{"compound": "ZnTa2O6", "space_group": "Imm2", "method": "r2SCAN", "volume [Å^3/atom]": 12, "measured": "ZnTa2O6 (Pbcn): volume = 11.32 Å³/atom (diffraction)"}
{"compound": "titanium(III) sulfide", "space_group": "C2/m, no. 12", "system": "(101̄) face", "method": "r2SCAN", "vacuum work function [eV]": 4.6}
{"compound": "TiV2C3", "space_group": "C2/m", "method": "r2SCAN+DMFT at 600 K with a fixed double counting, paramagnetic", "gap in the paramagnetic DMFT spectral function [eV]": 0.0, "m*/m_band (DMFT)": 1.17, "largest DMFT instantaneous on-site magnetic moment (z component) [μB]": 1.71, "DMFT long-time local moment along one axis in the paramagnetic state, maximum over sites [μB]": 0.12}
{"compound": "SrIn2I8", "space_group": "C2/m", "system": "(100) surface", "method": "r2SCAN+rVV10", "surface energy per unit area [J m⁻²]": 0.1}
{"compound": "monoclinic yttrium oxyhydroxide", "method": "r2SCAN", "calculated density [g cm⁻³]": 4.58, "formation energy ΔE_cp relative to the most competing phases [meV/atom]": -25, "E_coh [eV per atom]": 5.90}
{"compound": "Y2V2O7", "space_group": "Fd-3m", "method": "r2SCAN", "incompressibility [GPa]": 211}
{"compound": "LiBH₃", "space_group": "P2₁/c, no. 14", "system": "(011) face", "method": "r2SCAN+rVV10", "ionization potential (IP) [eV]": 6.4}
{"compound": "intermetallic Mn₃Fe₃Ga₂", "space_group": "Pmmm, no. 47", "method": "r2SCAN", "magnetic moment [μB per atom]": 0.0}
{"compound": "Be₂SiC₂", "space_group": "P4̄m2, no. 115", "method": "r2SCAN", "G-modulus [GPa]": 232, "E-modulus [GPa]": 513}
{"compound": "intermetallic HfVW", "space_group": "Imma, no. 74", "system": "(211) face", "method": "r2SCAN", "vacuum work function [eV]": 3.9}
{"compound": "In₂AlP₃ (indium aluminum phosphide)", "space_group": "I4̄m2, no. 119", "method": "r2SCAN", "magnetic moment [μB per atom]": 0.0}
{"compound": "Ca3(TeO3)2Br2", "space_group": "C2/m", "method": "diffusion Monte Carlo on cohesion (with LDA's fixed nodes, against r2SCAN+rVV10)", "diffusion Monte Carlo correction to the cohesive energy [eV per atom]": -0.23}
{"compound": "NaInTe₂ (sodium indium telluride)", "space_group": "Ibam, no. 72", "method": "HSE06", "magnetic moment [μB per atom]": 0.0}
{"compound": "half-Heusler BiPdSc", "space_group": "F4̄3m, no. 216", "method": "r2SCAN", "relative energy of the PbFCl-type structure [meV/atom]": 144}
{"compound": "Rb₂SnTe₅ (rubidium tin telluride)", "space_group": "I4/mcm, no. 140", "method": "r2SCAN+rVV10", "calculated density [g cm⁻³]": 5.28, "formation energy ΔE_cp relative to the most competing phases [meV/atom]": -25, "E_coh [eV per atom]": 2.87, "measured": "Rb2SnTe5 (tetragonal): density = 5.31 g/cm³ (X-ray density)"}
{"compound": "HfWO₄ (hafnium tungsten oxide)", "space_group": "P2/c, no. 13", "system": "(221̄) face", "method": "r2SCAN", "remark": "perhaps lowered by a distortion", "surface energy per unit area [J m⁻²]": 0.8}
{"compound": "YMg2Fe9", "space_group": "R-3m", "method": "r2SCAN", "magnetic moment [μB per atom]": 1.8}
{"compound": "A15 IrMo₃", "system": "(100) face", "method": "LDA", "surface energy per unit area [J m⁻²]": 3.3}
{"compound": "Sn₅S₆ (tin sulfide)", "space_group": "C2/m, no. 12", "system": "(201̄) face", "method": "r2SCAN", "surface energy per unit area [J m⁻²]": 0.2}
{"compound": "tetragonal cesium azide", "method": "HSE06", "theoretical minimum direct band gap [eV]": 5.49}
{"compound": "lithium monoarsenide", "space_group": "P2₁/c, no. 14", "method": "the RPA on the volume (on r2SCAN's orbitals)", "RPA equilibrium volume [Å^3/atom]": 17.89, "measured": "volume = 18.01 Å³/atom (diffraction)"}
{"compound": "Sc₂CoGe₂ (scandium cobalt germanide)", "space_group": "C2/m, no. 12", "system": "(201̄) face", "method": "r2SCAN", "surface energy per unit area [J m⁻²]": 1.1}
{"compound": "CuGePSe", "space_group": "Pca2₁, no. 29", "method": "r2SCAN", "G-modulus [GPa]": 41, "E-modulus [GPa]": 105}
{"compound": "HfVO₄ (hafnium vanadium oxide)", "space_group": "P2/c, no. 13", "system": "(010) face", "method": "r2SCAN", "ionization potential (IP) [eV]": 5.8}
{"compound": "Ti₄Ni₂C (titanium nickel carbide)", "space_group": "Fd3̄m, no. 227", "method": "r2SCAN", "volume [Å^3/atom]": 13}
{"compound": "ZrTaTe₄ (zirconium tantalum telluride)", "space_group": "P3̄m1, no. 164", "method": "r2SCAN+rVV10", "volume [Å^3/atom]": 29}
{"compound": "BaRuO4", "space_group": "P21/c", "method": "r2SCAN", "maximum atomic magnetic moment μ_max [μB]": 0.79, "saturation magnetisation μ_0M_s [T]": 0.00, "energy by which FM order is favored over the best competing order [meV per magnetic atom]": -5}
{"compound": "coesite (SiO2)", "space_group": "C2/c", "method": "r2SCAN", "volume [Å^3/atom]": 11, "measured": "volume = 11.38 Å³/atom (diffraction)"}
{"compound": "Mo6Co7", "space_group": "R-3m", "method": "r2SCAN", "magnetization μ_0M (r2SCAN) [T]": 0.81, "μ0H_a (r2SCAN, self-consistent) [T]": -2.9, "(BH)max upper limit (r2SCAN, self-consistent) [kJ/m³]": 0, "self-consistent magnetic hardness factor κ at the r2SCAN level": 0.00}
{"compound": "CoH₆C₄O₆", "space_group": "P2₁/c, no. 14", "method": "derived from the RPA on the spins' coupling (on r2SCAN+U's orbitals)", "remark": "too small to rank the orders", "ΔE_RPA = E(FM) − E(lowest antiparallel order) [meV per magnetic atom]": 4}
{"compound": "rubidium lithium molybdate", "space_group": "P6₃, no. 173", "method": "r2SCAN", "theoretical energy gap [eV]": 5.0}
{"compound": "intermetallic RhSn₄", "space_group": "I4₁/acd, no. 142", "method": "r2SCAN", "calculated density [g cm⁻³]": 8.26, "formation energy ΔE_cp relative to the most competing phases [meV/atom]": 39, "E_coh [eV per atom]": 3.90, "density of states at the Fermi energy [per eV per atom]": 0.35}